Calculated properties

Crystal; Space group; System; Theory; Remark; Result; experiment
gamma′-Ni3Al; Pm-3m; +0.8% biaxial strain in the (001) plane; optB86b-vdW+SOC; -; "D(E) averaged from about 0.2 eV below to about 0.2 eV above EF 0.930 states/eV per atom; maximum local spin moment 0.237 Bohr magnetons; maximum absolute m_orb over all atomic sites 0.015 Bohr magnetons"; unstrained Ni3Al (cubic Cu3Au type (L1_2), Pm-3m): ordered moment 0.075 μB (for Ni, magnetisation)
Sr2Sn4Te5S; C2/m, monoclinic; -; AM05; -; me* 0.15 m_e; -
potassium bismuth telluride K3BiTe4; I-43m, cubic; -; PET-OMat-S (machine-learned potential); -; lowest optical phonon frequency at Γ (imaginary shown as negative) 28.88 1/cm; -
yttrium scandium sulfide Y3ScS4; Pm-3m, cubic; -; mBEEF; -; mean atomic volume 20.5 Å³ per atom; -
Ge7Si3; R3m, rhombohedral; -; Tersoff (force field); without LO-TO splitting; highest Γ-point phonon frequency 499 1/cm; -
Ta3WCo2; Fmm2; -; r2SCAN meta-GGA; -; lowest optical phonon frequency at Γ (imaginary shown as negative) 89.60 1/cm; -
In4As2NP; Cm, monoclinic; +2% axial strain in the [001] direction; DFT (PBEsol); -; lowest optical phonon frequency at Γ (imaginary shown as negative) 32.77 1/cm; -
copper silver germanide CuAg7Ge; Imm2, orthorhombic; -; DFT (PBEsol); -; mean atomic volume 16.1 Å³ per atom; -
Sc-Ru-Zn-Ga compound Sc2Ru4ZnGa; P4/mmm, tetragonal; -; DFT (PBEsol); -; mean atomic volume 14.5 Å³ per atom; -
indium gallium aluminum selenide In2GaAlSe4; C2, monoclinic; biaxial ε∥ = +3%, (001) plane; r2SCAN meta-GGA; -; "lowest optical phonon frequency at Γ (imaginary shown as negative) 21.51 1/cm; mean clamped-ion dielectric constant 8.219; mean long-wavelength refractive index 2.867"; -
B2PAs; P-4m2; +4.5% shear strain between [100] and [001]; PET-MAD-S 1.6 (machine-learned potential); -; "isotropic average of the lattice thermal conductivity tensor at 300 K 342.3 W m-1 K-1; 300 K lattice thermal conductivity (LTC) transverse to the c axis 367.9 W m-1 K-1; lattice thermal conductivity in the c direction at 300 K 291.3 W m-1 K-1; mean κ_lat of the monoisotopic crystal at T = 300 K 360.7 W m-1 K-1"; -
Ti-Rh-Ag compound TiRhAg; C2/c, monoclinic; -; DFT (PBEsol); -; mean atomic volume 15.2 Å³ per atom; -